First-principles data

rVV10 predicts that C10H6O2 (space group P-1) has a volume per atom of 9.8 Å^3/atom.
PET-OMAD-S (machine-learned potential) predicts that La5Si4 (space group C2/m) has a volume per atom of 25.6 Å^3/atom. In experiments on La5Si4 (P41212), the volume is 27.78 Å³/atom (diffraction).